First-principles data

Experimentally, Ga2Te5 (I4/m) has a smallest direct gap of 1.36 eV (film, optical absorption corrected for scattering). When digallium pentatelluride (Ga2Te5) (I4/m) is calculated with HSE06, the computed lowest direct bandgap is 1.70 eV.

We ran r2SCAN on the (001) face of lithium tantalum nitride Li2Ta3N5 (C2/m) and found that its work function Φ is 3.12 eV.

We ran r2SCAN on the (114) surface of Ce3Rh4Si4 (Immm) and found that its work function Φ is 3.74 eV.

When InSbSe3 (Cmc21) is calculated with a fit to the RPA's screening (on r²SCAN's bands), the screening parameter μ is 1.20 Å⁻¹.

Experimentally, BaAg2SnS4 (I222) has a volume of 24.78 Å³/atom (diffraction). We ran r²SCAN+rVV10 on BaAg2SnS4 (I222) and found that its atomic volume is 24.8 Å³/atom.

We ran r2SCAN on YHf3N4 (R-3m) and found that its net spin moment is 0.00 μ_B/atom.

We ran r2SCAN on the (101) FeGeSi30 surface (P1) (nonmagnetic calculation) (remark: may be polar) and found that its specific surface energy is 1.49 J/m2.

When the gadolinium aluminum germanide Gd2AlGe6 (C2/m) is calculated with r2SCAN, the D_calc is 7.01 g/cc, the energy above the convex hull of competing phases is 30 meV/atom, the crystal binding energy relative to isolated atoms is 4.32 eV atom⁻¹ and the Fermi-level density of states is 0.26 per eV per atom.

When BiSbTe2 (P3m1) is calculated with r²SCAN+rVV10, the modulus of elasticity in shear is 16 GPa and the Young's modulus (Y) is 41 GPa.

We ran r2SCAN on the sodium lithium zinc oxide NaLiZnO2 (C2/m) and found that its D_calc is 3.84 g/cc, its energy above the convex hull of competing phases is 30 meV/atom and its crystal binding energy relative to isolated atoms is 3.65 eV atom⁻¹.

When neodymium metaphosphate (NdP3O9) (C2221) is calculated with HSE06 (remark: 4f levels left out), the computed VBM–CBM gap is 7.51 eV.

When hafnium dodecaboride (HfB12) (Fm-3m) is calculated with r2SCAN, the atomic volume is 7.7 Å³/atom.